crystal & symmetry & lab value & method & atomic volume [Å3/atom] \\
\hline
Pt$_{2}$Tm & Fd$\bar{3}$m, No. 227 & volume = 17.97 Å³/atom (diffraction) & r²SCAN & 18.2 \\